Computed values

InAgTe₂ (space group I4̄2d, No. 122), +2.25% [110] uniaxial strain, lateral dimensions fixed | HSE | computed E_gap 0.9 eV; vs lab value: unstrained InAgTe2 (I-42d): band gap 1.0 eV
cubic RuTe₂, at a pressure of 3 GPa | GGA-PBEsol | volume 21 Å³/atom; vs lab value: RuTe2 (Pa-3) at ambient pressure: volume 21.75 Å³/atom (diffraction)
In₃Pd₂ (space group P3̄m1, No. 164) | PET-OMat-S (machine-learned potential) | lowest zone-center optical phonon frequency (negative if imaginary) 76.53 1/cm
RuPtO4 (space group Cmmm) | GGA-PBEsol (remark: doubtful) | max. Γ phonon freq. (computed cell) 724.3 1/cm
TlKSeS (space group Ima2, No. 46) | r²SCAN | computed lowest direct bandgap 1.647 eV
Ga2TeS4 (space group C2/m) | r²SCAN+D3(BJ) (remark: doubtful: the cell and its end members may not have kept one structure) | Ga₂Te₅–Ga₂S₅ mixing energy (C2/m endmembers as reference) -141.8 meV atom⁻¹
Ta₃C₂ (space group R3̄c, No. 167) | PET-OMAD-S (machine-learned potential) (remark: without LO-TO splitting) | highest-frequency Γ mode without LO–TO splitting 743 1/cm
GaAl₃Fe₂ (space group C2, No. 5), +0.5% equibiaxial strain in (001) | r²SCAN | lattice parameter along the a axis 4.606 angstrom | lattice parameter b 7.774 angstrom | c-axis lattice parameter 4.815 angstrom | calculated density 5.740 g/cm3 | average nearest-neighbor distance 2.482 angstrom | shortest bond length from Ga to its first coordination sphere 2.493 angstrom
Cu₄PtCoSc₆ (space group C2/m, No. 12) | GGA-PBEsol | incompressibility 110 GPa
D022 TaNi3 (space group I4/mmm) | r²SCAN | mean density of states in a window of roughly ±0.2 eV centred on EF 0.364 states/eV per atom | average Fermi velocity 4.521 10⁵ m/s | Drude plasma energy ħω_p averaged over directions 4.361 eV | basal-plane Drude plasma energy ħω_p 4.506 eV | Drude plasma frequency for light polarized along c 4.056 eV | orientation-averaged ρλ product 13.24 10⁻¹⁶ Ω m²
In₂YRbF₆ (space group R3, No. 146) | GGA-PBEsol | shear modulus (VRH average) 3.87 GPa | Hill Young's modulus EH 9.88 GPa | elastic tensor component C11 26.05 GPa | elastic tensor component C12 19.90 GPa | elastic tensor component C13 3.06 GPa
Ni₂V₃ (space group I4/mmm, No. 139) | r²SCAN+rVV10 | volume 12 Å³/atom
AlYCO (space group P6₃mc, No. 186) | MACE-MPA-0+D3(BJ) (machine-learned potential) | formation energy from the elements -1.8 eV atom⁻¹
MnIn (space group P6/mmm), +1% uniaxial strain along [11-20] | optB86b-vdW | total magnetic moment per atom 1.6 Bohr magnetons per atom
Ag₂BaSiSe₄ (space group I222, No. 23) | GGA-PBEsol | shear modulus (VRH average) 15.25 GPa | Hill Young's modulus EH 40.72 GPa | max. Γ phonon freq. (computed cell) 406.1 1/cm | polycrystalline Poisson's ratio ν (Hill average) 0.335 | polycrystalline longitudinal sound velocity 3.275 km s⁻¹ | transverse acoustic velocity vT in polycrystalline form 1.632 km s⁻¹
AuPO₄ (space group C2/c, No. 15) | WC | formation energy from the elements -1.3 eV atom⁻¹
OsCsF₆ (space group R3̄, No. 148), [11̄00] axis strained uniaxially by -1.5% | r²SCAN+D3(BJ)-ATM | volume 17 Å³/atom
Ga3AlN3As (space group P3m1) | MACE-MPA-0 (machine-learned potential) | volume 14 Å³/atom
In₄GeSb₂Se (space group I4̄2m, No. 121), at the lattice parameters of In₄GeSb₂Te | CAM-B3LYP | computed lowest direct bandgap 2.002 eV
GaIn₂Rh₂Ru (space group I4/mmm, No. 139) | HISS | computed E_gap 0.0 eV
Sc2InN3 (space group P-3m1), +1% uniaxial strain along [0001] | DFT-LDA | volume 11 Å³/atom
Sn₂Mg₂Sr (space group I4/mmm, No. 139), [110] axis strained uniaxially by +1.2% | r²SCAN | mean density of states in a window of roughly ±0.2 eV centred on EF 0.281 states/eV per atom | strain energy 0.568 meV atom⁻¹ | uniaxial stress σ (positive in tension) 0.548 GPa
AlZr₂SiGe (space group Imm2, No. 44) | r²SCAN+SOC | volume 18 Å³/atom
ZnBeTe₂ (space group P4̄m2, No. 115), [001] axis strained uniaxially by -0.75% | HSE | computed E_gap 2.6 eV
Ba₄SeTe₃ (space group Cmmm, No. 65) | WC | volume 40 Å³/atom
r-BN (space group R3m), +2% uniaxial strain along [11-20], other dimensions held | r²SCAN+rVV10 | computed E_gap 4.5 eV; vs lab value: unstrained BN (3-layer polytype, R3m): optical gap 5.95 eV (8 K, micro-photoluminescence)
Ag₂O₃ (space group Fdd2, No. 43), [001] axis strained uniaxially by -1.5% | GGA-PBEsol (remark: without LO-TO splitting) | highest-frequency Γ mode without LO–TO splitting 577 1/cm
YCu3Ga2 (space group Cmmm) | PET-MAD-S 1.6 (machine-learned potential) | volume 15 Å³/atom
Sc₂SbSe (space group P4/mmm, No. 123) | mBEEF | volume 23 Å³/atom
WZ GaAs | HSE | computed E_gap 1.4 eV; vs lab value: GaAs (zincblende, F-43m): band gap 1.4 eV
Ca2Pd2In (space group Immm) | DFT-LDA | mean density of states in a window of roughly ±0.2 eV centred on EF 0.563 states/eV per atom
NiGeSb (space group R-3m) | PET-OMat-S (machine-learned potential) | formation energy from the elements -0.1 eV atom⁻¹